Simulation summary

VRuCo2 in No. 123
functional: LDA
volume: 11 A^3/atom

TaMoCo2 in No. 47
functional: MACE-MPA-0 (machine-learned potential)
volume: 14 A^3/atom

MgTiCu4In2 in No. 123
functional: r²SCAN
volume: 15 A^3/atom

Ba2LaNbO6 in No. 148
functional: MACE-MPA-0+D3(BJ) (machine-learned potential)
volume: 16 A^3/atom
observed: Ba2LaNbO6 (C2/m): volume 15.61 Å³/atom (300 K, diffraction)

MoW3N8 in No. 187
functional: GGA-PBEsol
elastic stiffness c33: 1016 GPa
elastic stiffness c44: 230.6 GPa
ω_max(Γ) of the simulation cell: 1095 cm-1
MoN2–WN2 mixing energy (P-6m2 endmembers as reference): -1.164 meV/atom
νH: 0.239
longitudinal acoustic velocity (polycrystalline average): 7.825 km s⁻¹

MgNb2O6 in Pbcn
functional: r2SCAN+D3(BJ)
remark: doubtful: it includes the strain energy of another functional's geometry
formation energy per atom: -3.0 eV/atom
observed: formation enthalpy -2576 kJ/mol (powder, DSC heat of reaction of MgO with Nb2O5)

Ga3AlSb3As in No. 6
functional: r²SCAN
volume: 27 A^3/atom

CaGeF6 in No. 148
functional: GGA-PBEsol
volume: 15 A^3/atom

Pt3S2Se4 in No. 156, on the lattice of Sn3S2Se4
functional: HSEsol+SOC
calculated electronic band gap: 0.9 eV

PbMgSSe in No. 160
functional: r²SCAN
remark: without LO-TO splitting
top zone-centre optical mode: 233 cm-1

tetragonal BaPbO3 in I4/mcm, +2% biaxial strain in the (100) plane
functional: r²SCAN
strain energy: 7.651 meV/atom
direction-averaged in-plane stress σip (positive for tension): 3.737 GPa

HfSn2S6 in No. 148, at 1 GPa
functional: r2SCAN+D3(BJ)
cell length a: 6.317 angstrom
length of lattice vector c: 17.46 angstrom
calculated density: 5.021 g cm⁻³
average nearest-neighbour interatomic distance: 2.559 angstrom
min. S–1NN distance: 2.559 angstrom
maximum first-shell bond length around sulfur: 2.563 angstrom